Computed values

## La2TiZnTa2O2 [P-4m2]
HSE06 results
calculated electronic band gap: 0.00 eV

## HfSnMgN [#63]
LDA results
remark: doubtful: it includes the strain energy of another functional's geometry
enthalpy of formation: -0.26 eV per atom

## Sn7S2Se2Te3 [C2/m], -3% uniaxial strain along [100]
PBEsol results
a-axis length: 18.19 Å
unit cell dimension b: 4.289 Å
length of lattice vector c: 10.47 Å
density: 6.314 g/cm³
mean NN distance: 2.928 Å
shortest center-to-vertex distance in the Sn coordination polyhedron: 2.871 Å

## HfNiAl [#189], ε_[1-100] = -1.2%, uniaxial
PBEsol results
N(E) within ~0.2 eV of EF: 0.461 states/eV per atom
uniaxial stress (+ tensile, − compressive): -1.000 GPa

## B19 TiPt [#51], biaxially strained by +2% in the (100) plane
PET-MAD-S 1.6 (machine-learned potential) results
average volume per atom: 15.8 Å^3/atom
experiment: unstrained TiPt (Pm-3m): volume = 16.26 Å³/atom (diffraction)

## Sn₂C₃ [#44]
r2SCAN-L results
calculated electronic band gap: 0.00 eV

## W₆Ni₇ [#166]
PBEsol results
N(E) within ~0.4 eV of EF: 1.067 states/eV per atom

## LaCuF₆ [#166]
HSE06 results
largest atomic spin magnetic moment: 1.212 Bohr magnetons

## CaCu₂SiSe₃Te [#38], Cm atomic arrangement with 41% mixed pairs
PET-MAD-S 1.6 (machine-learned potential) results
transverse sound velocity vt of the polycrystalline aggregate: 1.931 km/s
Debye temperature from elastic constants: 223.2 K

## BaScAuTe3 [Cmcm]
r2SCAN results
calculated lowest direct bandgap: 0.698 eV

## CeNF [#166]
HSE06 results
enthalpy of formation: -2.80 eV per atom

## WSnS2Se2 [R3m]
rev-vdW-DF2 results
enthalpy of formation: -0.34 eV per atom

## Bi4Te2S [R-3m], on the lattice of Sb4Te2S
rVV10 results
shear modulus (VRH average): 22.45 GPa
E_Hill: 58.96 GPa
C11: 89.68 GPa
C12: 35.40 GPa
C13: 42.06 GPa
C33: 61.16 GPa

## PbTi₂NbO₆ [#225], under 8 GPa pressure
SCAN results
remark: doubtful: a missing or small moment may come from starting with too little spin, or none
N(E) within ~0.2 eV of EF: 0.620 states/eV per atom
largest atomic spin magnetic moment: 0.000 Bohr magnetons

## CdPb₄SeTe₄ [#44]
SevenNet-l3i5 (machine-learned potential) results
average volume per atom: 34.0 Å^3/atom

## La2NiGa4Ge2 [I4/mmm]
MACE-MPA-0 (machine-learned potential) results
average volume per atom: 21.1 Å^3/atom

## ScInSi2O7 [Imma]
PBEsol results
CBM effective mass: 0.43 m_0

## C₂₀H₁₀N₂ [#2], under 6 GPa pressure
TASK results
CBM effective mass: 1.90 m_0

## Ag₉Li [#47]
optPBE-vdW results
N(E) within ~0.2 eV of EF: 0.277 states/eV per atom

## Pb₃CdSnS₅ [#160]
MACE-MPA-0 (machine-learned potential) results
bulk elastic modulus: 54 GPa

## ordered LaP₂O₄Br₀.₅Cl₀.₅ [#139]
PBEsol results
average volume per atom: 13.7 Å^3/atom

## LuSiO [#166]
PBEsol results
remark: doubtful
CBM effective mass: 0.73 m_0

## MoCo₇ [#187]
MACE-MPA-0 (machine-learned potential) results
lowest zone-center optical phonon frequency (negative if imaginary): 118.3 cm-1

## C₁₀H₄O₂Se₄ [#2]
r2SCAN+rVV10 results
average volume per atom: 13.8 Å^3/atom

## PbB₂F₈ [#164]
MN15-L results
calculated electronic band gap: 5.95 eV

## C₇H₇NO₂S₄ [#14], under 3 GPa pressure
rVV10 results
average volume per atom: 10.6 Å^3/atom
experiment: C7H7NO2S4 (P21/c) at ambient pressure: volume = 11.97 Å³/atom (100 K, diffraction)

## CoPt₂Cu₃ [#47]
OFR2 results
enthalpy of formation: -0.09 eV per atom

## KLaI₄ [#123]
PET-MAD-S 1.6 (machine-learned potential) results
lowest zone-center optical phonon frequency (negative if imaginary): 26.30 cm-1

## CsNiRhCl₆ [#162], [11-20], [1-100] shear strain component = +1.5%
r2SCAN results
net magnetic moment μ: 0.20 μ_B/atom

## Cd₃Zn₃SeTe₅ [#156]
PET-MAD-S 1.6 (machine-learned potential) results
enthalpy of formation: -0.58 eV per atom

## hexagonal Tb₂O₃
HSE06 results
net magnetic moment μ: 2.40 μ_B/atom

## Mo₄Ru₆CoNi [#8], ε_[001] = -0.75%, uniaxial
PBEsol results
average volume per atom: 13.5 Å^3/atom